Computed values

PBEsol predicts that rhombohedral AlCu (R-3m) (with the lattice vectors of PtCu) has a density of states within about 0.2 eV of the Fermi energy of 0.340 states/eV per atom. PBE gives tetragonal Fe$_2$PtPd (P4/mmm) an atomic volume of 14.0 Å3/atom. optB86b-vdW predicts that tetragonal Ru$_3$PtTiSi$_5$ (P4mm) (remark: doubtful: it includes the strain energy of another functional's geometry) has a formation energy of -0.49 eV atom⁻¹. revPBE gives hexagonal CdTe (remark: without LO-TO splitting) a highest-frequency Γ mode without LO–TO splitting of 132 1/cm. When CdTe (F-43m) is measured, the highest zone-centre phonon is 141 cm⁻¹ (Raman scattering). r2SCAN predicts that a sheet of HfSTe (+0.75% biaxial strain in its plane) has a strain energy of 1.320 meV/atom and an avg. in-plane σ$_{2D}$ (tension > 0) of 0.823 N/m. PBE gives rhombohedral In$_5$GaAlN$_7$ (R3m) (under biaxial strain of +2.4% in the (0001) plane) an atomic volume of 15.2 Å3/atom. PET-OMat-S+D3(BJ) (machine-learned potential) predicts that corundum-type In$_2$O$_3$ has a total-energy difference E − E_Ia-3 of 22.73 meV/atom. AM05 predicts that orthorhombic ordered Pd$_2$Ge$_{0.5}$Si$_{0.5}$ (Pmn2$_1$) (with the lattice vectors of Ni$_4$GeSi) has a calculated band gap of 0.00 eV. LDA gives orthorhombic ordered TiGe$_{0.5}$Si$_{1.5}$ (Aem2) an atomic volume of 14.1 Å3/atom. PBEsol predicts that orthorhombic Co$_2$PtPd (Pmmm) has a length of lattice vector a of 2.639 angstrom, a b-axis length of 3.671 angstrom, a unit-cell parameter c of 5.281 angstrom, a ρ$_{calc}$ of 13.61 g/cm3, an average nearest-neighbor distance ⟨d$_{NN}$⟩ of 2.615 angstrom and a distance from palladium to the closest atom in its first coordination shell of 2.624 angstrom. PET-MAD-S 1.6 (machine-learned potential) predicts that CuAu-ordered CuInS2 (P-4m2) (at 2 GPa) has a stiffness matrix element C44 of 31.75 GPa, an isotropic Poisson ratio (VRH) of 0.373, a longitudinal sound velocity v$_l$ (polycrystalline) of 4.758 km/s, a transverse wave speed c$_T$ in a polycrystalline solid of 2.141 km/s and a θ$_D$^el of 262.0 K. Experiment gives CuInS2 (I-42d) at ambient pressure a Debye temperature of 273 K (T -> 0 K). rigid-ion Morse (force field) gives hexagonal SiO$_2$ (P6$_3$22) (remark: doubtful) an atomic volume of 17.0 Å3/atom. Experimentally, SiO2 (P3221) has a volume of 12.56 Å³/atom (diffraction).